First-principles data

Formula, Symmetry, Case, Functional, Remark, Calculated band gap [eV], lab value
BiSbTe3, "C2/m, no. 12", "sheet, number of layers: 1", r2SCAN+rVV10, -, 1.10, -
ZnBi2Te4, "R-3m, no. 166", "sheet, 2 layers thick", DFT-HSE06, -, 0.68, -
(0001)-oriented Ti3N2 surface, "R-3c, no. 167", thickness t = 7.2 Å, DFT-r2SCAN, -, 0.00, -
SnS, Pnma, "(010) surface, 8.0 Å film", WC, -, 1.09, bulk SnS (Pnma): band gap 1.1 eV
WMoO6, Pmc21, "sheet, 2 layers", PBE0@PBE, -, 2.91, -
ZnCl2, I-42d, "(110) surface, 10.3 Å film", HSE06@PBE, -, 5.11, -
CaMgF4, "Pmmn, no. 59", -, DFT-PBE, -, 6.48, -
AlInGa2O6, "R3, no. 146", -, HSE06@PBE, -, 4.34, -
BN, "P-6m2, no. 187", "sheet, 2 layers thick", HSE06@PBE, -, 5.71, "BN (P-6m2): optical gap 5.83 eV (film, 1 layer, UV-vis absorption)"
(010)-oriented Mg2Zn3Te5 surface, "R3m, no. 160", thickness t = 6.6 Å, PBE+D3, -, 2.25, -
(11-20)-oriented SnSiGe2 surface, "R3m, no. 160", "d_slab = 4.1 Å, hydrogen termination", DFT-PBEsol, -, 1.83, -
InAl3AsPSb2, "Pmm2, no. 25", -, DFT-HSE06, -, 1.14, -
Pd2BC2, I4/mmm, "(110) surface, 4.1 Å film", DFT-PBE, -, 0.00, -
rhombohedral WS2, -, -, vdW-DF, -, 1.13, optical gap 2.07 eV (3R)
HfTi5N6, C2/m, "(100) surface, 6.5 Å film", DFT-r2SCAN, -, 0.00, -
tetragonal SrTiO3, "I4/mcm, no. 140", -, DFT-PBE, -, 1.92, "band gap 3.25 eV (perovskite, single crystal, 8 K, time-gated photoluminescence)"
(110)-oriented 3C-SiC surface, "F-43m, no. 216", "d_slab = 10.9 Å, hydrogen termination", MS2, -, 2.14, "bulk SiC (3C, zincblende, F-43m): band gap 2.4 eV (298 K)"
SbBN2, R3m, "(11-20) surface, 4.3 Å film", PBE+D3, "doubtful: the cells may differ in a second way, such as a distortion that only some of them made, so their differences needn't come from the stated change", 0.33, -
SrCaC2O6, "R-3, no. 148", -, HSE06@PBE, -, 7.05, -
(001)-oriented Li4NH surface, "I4_1/a, no. 88", thickness t = 7.4 Å, DFT-r2SCAN, -, 1.23, -
La2YLuO6, "Cm, no. 8", -, HSE06@PBE, -, 5.68, -
(010)-oriented CuGaSSe surface, "Cc, no. 9", thickness t = 3.8 Å, DFT-PBE, -, 2.09, bulk CuGaSSe (I-42d): optical gap 1.92 eV (absorption)
(10-10)-oriented wurtzite ZnSe surface, -, thickness t = 3.5 Å, GLLB-SC, -, 3.90, "bulk ZnSe (wurtzite, P63mc): band gap 2.83 eV (300 K)"
(010)-oriented Cd3ZnSe2Te2 surface, "Cm, no. 8", thickness t = 6.6 Å, HSE06@PBE, -, 2.18, -